First-principles data

crystal; space group; case; measured; theory; remark; ω_max(Γ) [cm-1]
zinc-blende GaN; F-43m; shear strain of +1.5% between the [110] and [001] directions; unstrained GaN (F-43m): highest zone-centre phonon = 552 cm⁻¹; PBEsol+D3(BJ); without LO-TO splitting; 554
trigonal Ta2ZrSi2C5; P3m1; constrained to the Ta2TiSi2C5 lattice; -; PET-MAD-S 1.6 (machine-learned potential); without LO-TO splitting; 865
AuPd2In; P4/mmm; -; -; r2SCAN; without LO-TO splitting; 179
A15 Fe; -; under biaxial strain of +2.4% in the (001) plane; -; PBEsol; without LO-TO splitting; 368
tetragonal LaGaSi; I4_1md; -; -; r2SCAN; without LO-TO splitting; 350
cubic SrZn2In; F-43m; -; -; PBEsol; without LO-TO splitting; 165
vulcanite CuTe; Pmmn; +4.5% biaxial strain in the (001) plane; -; rVV10; without LO-TO splitting; 166
monoclinic AgSbTe; C2/m; -; -; r2SCAN; without LO-TO splitting; 175
rhombohedral Ge2STe; R3m; -; -; r²SCAN+rVV10; without LO-TO splitting; 231
orthorhombic Ru3PtAl4; Pmmm; -; -; MACE-MPA-0 (machine-learned potential); without LO-TO splitting; 333
orthorhombic CaO2; Immm; -; -; HISS; without LO-TO splitting; 1024
TiNbN; P4/nmm; -; -; HISS; without LO-TO splitting; 632